CdGaBiSe (space group R3m) by PBEsol => lowest optical phonon at the zone centre (negative if imaginary) 32.01 cm⁻¹
monoclinic CsHI2 (space group C2/c) by LDA => bulk modulus 10 GPa
hexagonal FeGe, under uniaxial strain of -2.4% in the [1-100] direction by PET-OMat-S (machine-learned potential) (remark: without LO-TO splitting) => highest zone-center phonon 324 cm-1 [expt.: unstrained FeGe (cubic B20, P213): highest zone-centre phonon = 290 cm⁻¹ (single crystal, far-infrared reflectivity)]
monoclinic Rb2InGaS4 (space group P2/m) by Hartree-Fock+SOC => calculated band gap 8.6 eV
trigonal Ru2Ni (space group P-3m1), +1.6% equibiaxial strain in (0001) by PBEsol => density of states within about 0.2 eV of the Fermi level 1.425 states/eV per atom, mean Fermi velocity 3.557 10⁵ m/s, Drude plasma energy (mean over directions) 7.247 eV, Drude plasma energy (in the basal plane) 7.864 eV, Drude plasma energy (along c) 5.818 eV, resistivity times mean free path, ρλ (mean over directions) 4.433 10⁻¹⁶ Ω m²
trigonal NaIrS2 (space group P-3m1) by r2SCAN (remark: without LO-TO splitting) => highest zone-center phonon 346 cm-1
Ta2TiSi3C6 (space group P3m1) by MACE-MPA-0 (machine-learned potential) => volume 12 Å³/atom
Cu2SiSeTe2 (space group Cmc21) by r2SCAN => density 5.608 g/cm³, mean distance to the nearest neighbour 2.431 Å, lattice constant a 12.33 Å, lattice constant b 7.023 Å, lattice constant c 6.695 Å, mean distance from the Si site to its 4 nearest neighbours 2.459 Å
tetragonal W2TiAl (space group P4_2/mmc) by HSE06 => calculated band gap 0.0 eV
GaScN2 (space group C2/m) by HSE06 => calculated smallest direct gap 2.522 eV
rhombohedral Cd2Mg2S3Se (space group R3m) by PET-OMat-S+D3(BJ) (machine-learned potential) => elastic constant C44 14.04 GPa, Poisson's ratio (Hill average) 0.366, longitudinal speed of sound in a polycrystal 4.525 km/s, transverse speed of sound in a polycrystal 2.078 km/s, elastic Debye temperature 239.7 K
tetragonal MgZn4Te4S (space group I-4) by HSE06 => lowest optical phonon at the zone centre (negative if imaginary) 64.12 cm⁻¹
tetragonal ScAl2N3 (space group I-4m2), +2% [001] uniaxial strain, lateral dimensions fixed by r2SCAN => energy relative to the unstrained cell 3.565 meV/atom, uniaxial stress, positive in tension 5.165 GPa
La5YAu4Ag2 (space group I4mm) by OFR2 (remark: doubtful: it includes the strain energy of another functional's geometry) => formation energy -0.6 eV/atom
orthorhombic Cu2MnSiSe2Te2 (space group Fmm2) by PET-OMat-S+D3(BJ) (machine-learned potential) => bulk modulus 62 GPa
orthorhombic ZrTiCo2Si2 (space group Imma) by PBEsol => bulk modulus 177 GPa
YAgS2 (space group P-421m) by LDA => electron effective mass 0.49 m_e
hexagonal LaN (space group P6_3/mmc) by AM05 => volume 21 Å³/atom [expt.: LaN (Fm-3m): volume = 18.62 Å³/atom (diffraction)]
trigonal Cd3Se2Te (space group P3m1), -1.5% equibiaxial strain in (0001) by SevenNet-0 (machine-learned potential) => volume 31 Å³/atom
hexagonal WSn (space group P6/mmm), using the VSn cell parameters by WC => density of states within about 0.2 eV of the Fermi level 0.521 states/eV per atom
BaSnN2 (space group I-42d) by SOGGA => elastic Debye temperature 286.2 K
rhombohedral Rb2ScInBr6 (space group R-3) by optPBE-vdW => calculated band gap 2.4 eV
hexagonal HfSi2 (space group P6_222) by HSE06 => volume 16 Å³/atom [expt.: HfSi2 (Cmcm): volume = 16.23 Å³/atom (diffraction)]
Cu3SbS4 (space group P-43m) by optB88-vdW => Poisson's ratio (Hill average) 0.364, longitudinal speed of sound in a polycrystal 4.595 km/s, transverse speed of sound in a polycrystal 2.127 km/s, elastic Debye temperature 260.6 K
B11 TiAu (space group P4/nmm) by LAK => volume 18 Å³/atom [expt.: TiAu (Pm-3m): volume = 17.23 Å³/atom (diffraction)]
tetragonal TiGa2Al (space group I-4m2) by HSE06 => formation energy -0.4 eV/atom
monoclinic Mg2BeSe3 (space group Cc) by r²SCAN+D3(BJ)-ATM => volume 23 Å³/atom
tetragonal SrAg2GeP (space group I4mm) by LDA => volume 19 Å³/atom
hexagonal ScNiAl (space group P-62m) by r2SCAN => resistivity from phonons at 300 K (in the basal plane) 50.94 μΩ cm, resistivity from phonons at 300 K (along c) 22.61 μΩ cm, electron-phonon coupling constant λ 0.603, electrons' mean free path at 300 K 3.347 nm
SrMg2PAs (space group P3m1) by PBEsol (remark: without LO-TO splitting) => highest zone-center phonon 293 cm-1
MgZnTe2 (space group I-42d) by PBEsol (remark: without LO-TO splitting) => highest zone-center phonon 255 cm-1
Sc2RuCd2 (space group I4/mmm) by HSE06 => formation energy -0.5 eV/atom